Calculated properties

With PBEsol, we obtain for face-centered cubic platinum a mean atomic volume of 15.0 Å^3/atom. In experiments on Pt (Fm-3m), the volume is 15.08 Å³/atom (diffraction).

With HSE06, we obtain for MnTiF6 [Fm-3m] (+2% uniaxial strain along [111], other dimensions held) a computed energy band gap of 4.14 eV.

With PBEsol, we obtain for NbVPd2 [P4/mmm] a compression modulus of 217 GPa.

Calculations on rhombohedral MnPtO3 [R-3] with MACE-MPA-0 (machine-learned potential) (remark: without LO-TO splitting) yield a maximum zone-center phonon frequency (no LO-TO splitting) of 571 1/cm.